First-principles data

DFT (r2SCAN) run on Co2GeTi [Fm-3m] finished: mean atomic volume = 12.2 A^3/atom
DFT (r2SCAN) run on AlSiP [R3m] finished: mean atomic volume = 20.5 A^3/atom
DFT (r2SCAN) run on B8Mn3Mo3 [Pmm2] finished: mean atomic volume = 8.9 A^3/atom
DFT (r2SCAN) run on Cd2RhSr [Cmcm] finished: mean atomic volume = 23.7 A^3/atom
r2SCAN+rVV10 run on CdSnAs2 [P-4m2] finished: mean atomic volume = 27.9 A^3/atom
DFT (r2SCAN) run on Mg4Sc5 [I4/mmm] finished: mean atomic volume = 23.9 A^3/atom
hybrid DFT (HSE06) run on chalcopyrite As2SiZn finished: mean atomic volume = 21.7 A^3/atom
r2SCANh run on B3Ca5FO9 [Cm] finished: mean atomic volume = 12.5 A^3/atom [measured: volume = 12.59 Å³/atom (diffraction)]
hybrid DFT (HSE06) run on Ca4N4Zr [P-1] finished: mean atomic volume = 16.9 A^3/atom
DFT (r2SCAN) run on Ga3Hf2Sc [Imm2] finished: mean atomic volume = 18.8 A^3/atom
hybrid DFT (HSE06) run on As3LuZn3 [P6_3/mmc] finished: mean atomic volume = 21.3 A^3/atom
r2SCAN+rVV10 run on Hf4CN [I41md] finished: mean atomic volume = 15.7 A^3/atom
DFT (r2SCAN) run on Co2FeO4 [Imma] finished: mean atomic volume = 9.9 A^3/atom
DFT (r2SCAN) run on Hf2IrMn3 [P6_3/mmc] finished: mean atomic volume = 15.9 A^3/atom
DFT (r2SCAN) run on cubic TeZn finished: mean atomic volume = 28.6 A^3/atom [measured: volume = 28.08 Å³/atom (diffraction)]
r2SCAN+U run on K2MnNaO4 [P2_1/m] finished: mean atomic volume = 16.1 A^3/atom
r2SCAN+rVV10 run on Ga4MgMnSe8 [P-4] finished: mean atomic volume = 24.9 A^3/atom
r2SCAN+rVV10 run on CTeY2 [P6_3/mmc] finished: mean atomic volume = 22.3 A^3/atom
DFT (r2SCAN) run on NiRhSr [Imma] finished: mean atomic volume = 17.8 A^3/atom
DFT (r2SCAN) run on PPtPu [P6_3/mmc] finished: mean atomic volume = 19.8 A^3/atom
DFT (r2SCAN) run on RbNa3Hg4 [Pmma] finished: mean atomic volume = 29.9 A^3/atom
DFT (r2SCAN) run on Nb2SSe2 [P2_1/m] finished: mean atomic volume = 20.0 A^3/atom
DFT (r2SCAN) run on MgO5Sn2 [Cc] finished: mean atomic volume = 11.9 A^3/atom
DFT (r2SCAN) run on Cd7Pt4Sr3 [C2/m] finished: mean atomic volume = 23.2 A^3/atom